crystal, space group, system, functional, remark, result, experiment
sodium lutetium ruthenium hydride (NaLuRuH6), #216, -, DFT (PBEsol), -, Hill-averaged shear modulus G_H 52.42 GPa; aggregate Young's modulus Y (VRH) 127.7 GPa; stiffness matrix element C11 146.3 GPa; stiffness matrix element C12 40.10 GPa; stiffness matrix element C44 51.97 GPa, -
intermetallic BaZnGa2Al, #119, -, optPBE-vdW, -, density of electronic states g(E) within roughly 0.2 eV on either side of the Fermi level 0.362 states/eV per atom, -
iron germanide (Fe9Ge), #12, pressurized to 20 GPa, r2SCAN meta-GGA, -, magnetic moment per atom 2.20 μB per atom, -
Li5Cd4, P-3m1, -, HSE06 hybrid DFT, -, theoretical E_g 0.00 eV, -
lithium indium bismuth telluride (Li2InBiTe4), #10, -, r2SCAN meta-GGA, doubtful: the gap is so narrow that the bands may be crossed or inverted, theoretical E_g 0.05 eV, -
intermetallic CaRuZn, #74, -, DFT (PBEsol), -, E_form -0.14 eV atom⁻¹, -
Sr3In2O6, I4/mmm, -, DFT (PBEsol), -, E_form -2.26 eV atom⁻¹, -
barium gallium silicide (Ba2Ga3Si), #191, (11-20)-plane biaxial strain: -3%, PET-OMat-S (machine-learned potential), -, softest optical mode frequency at q = 0 (negative if unstable) 62.26 cm⁻¹, -
LaYCu2O2Te2, P4mm, -, DD-PBE0, -, theoretical E_g 1.94 eV, -
In2AlP2As, #8, -, HSE06 hybrid DFT, -, a-axis lattice constant 21.37 Å; unit-cell edge length b 4.120 Å; cell parameter along the c axis 7.135 Å; crystal density 4.411 g/cm^3; mean nearest-neighbour distance 2.465 Å; conventional unit-cell parameter β 109.4 degrees, -
intermetallic TaW5, #65, -1.2% [001] uniaxial strain, r2SCAN meta-GGA, -, density of electronic states g(E) within roughly 0.2 eV on either side of the Fermi level 0.338 states/eV per atom; strain-induced change in total energy 2.564 meV per atom; uniaxial stress (tension positive) -4.286 GPa, -
Ba4Si2Se3S5, #1, -, AM05, doubtful: it includes the strain energy of another functional's geometry, excess enthalpy over a mechanical mixture of P21/m Ba2SiSe4 and P21/m Ba2SiS4 17.16 meV per atom, -
Mg2ZnSe2Te, I-4m2, -, HSEsol, -, theoretical minimum direct band gap 2.473 eV, -
Ca2MgNSb, #123, -, DFT (PBEsol), -, Hill-averaged shear modulus G_H 55.85 GPa; aggregate Young's modulus Y (VRH) 131.4 GPa; stiffness matrix element C11 140.6 GPa; stiffness matrix element C12 17.09 GPa; stiffness matrix element C13 39.43 GPa; stiffness matrix element C33 136.5 GPa, -
titanium platinum nickel germanide (Ti2PtNiGe2), #160, -, SCAN+rVV10, -, cell volume per atom 15.8 Å3/atom, -
LaNi2PC, Cmcm, on the lattice of LaNi2PN, r2SCAN meta-GGA, without LO-TO splitting, highest-frequency Γ mode without LO–TO splitting 544 cm⁻¹, -
ordered Cd0.5Mg0.5S, #31, +2.4% [001] uniaxial strain, optB88-vdW, -, theoretical E_g 1.79 eV, -
sodium magnesium arsenide (NaMgAs), #166, -, DFT (PBEsol), -, "softest optical mode frequency at q = 0 (negative if unstable) 84.86 cm⁻¹; average κ_L at 300 K 4.612 W/mK; basal-plane (⊥ c) lattice thermal conductivity at T = 300 K 5.316 W/mK; phonon thermal conductivity along the c-axis at 300 K 3.204 W/mK; isotopically pure lattice thermal conductivity κ_pure at 300 K, averaged over x, y and z 4.635 W/mK", -
strontium magnesium telluride (Sr4MgTe5), #139, -, DFT (PBEsol), -, bulk modulus B 37 GPa, -
barium indium phosphide (BaIn2P2), #166, -, r2SCAN meta-GGA, -, E_form -0.77 eV atom⁻¹, -
Ni3SbSn2, #191, -, DFT-LDA, doubtful: it includes the strain energy of another functional's geometry, E_form -0.23 eV atom⁻¹, -
intermetallic Zr2TiRh3, #123, -, SCAN+rVV10, -, density of electronic states g(E) within roughly 0.2 eV on either side of the Fermi level 0.910 states/eV per atom, -
intermetallic TiIrCuAl, #216, -, MS-B86bl, -, density of electronic states g(E) within roughly 0.2 eV on either side of the Fermi level 0.758 states/eV per atom; ⟨v_F⟩ 3.076 10⁵ m/s, -
VFeCoGa, F-43m, -0.8% biaxial strain in the (001) plane, SevenNet-0 (machine-learned potential), -, strain-induced change in total energy 0.577 meV per atom; direction-averaged in-plane stress σ_ip (positive for tension) -0.956 GPa, -
Sb2S2Te, #160, -, HSE06 hybrid DFT, -, theoretical minimum direct band gap 1.049 eV, -
SrNbO2, R-3m, -, HSE06 hybrid DFT, "doubtful: a missing or small moment may come from starting with too little spin, or none", theoretical E_g 0.00 eV, -
Lu2Si2O7, C2/m, at 16 GPa, r2SCAN meta-GGA, -, theoretical E_g 5.30 eV, "Lu2Si2O7 (C2/m) at ambient pressure: optical gap = 7.15 eV (10 K, exciton peak in synchrotron VUV luminescence excitation)"
intermetallic Li3ErBi2, #164, -, HSE06 hybrid DFT, -, density of electronic states g(E) within roughly 0.2 eV on either side of the Fermi level 0.020 states/eV per atom; spin polarization near the Fermi level 74.37 %; maximum local spin moment 3.020 μB, -
BaSr3Cl4I4, #107, -, DFT-LDA, -, cell volume per atom 33.7 Å3/atom, -
cobalt nickel indium antimonide (CoNi2InSb), #156, -, r²SCAN+rVV10, -, density of electronic states g(E) within roughly 0.2 eV on either side of the Fermi level 0.724 states/eV per atom, -
plumbic chloride, #15, pressurized to 4.5 GPa, HSE06+D3(BJ), -, theoretical minimum direct band gap 2.719 eV, -
Si2Se2SO, #5, -, DFT (PBEsol), -, highest zone-center phonon frequency of the computed cell 972.9 cm⁻¹; excess enthalpy over a mechanical mixture of C2 Si2S3O and C2 Si2Se3O 1.777 meV per atom, -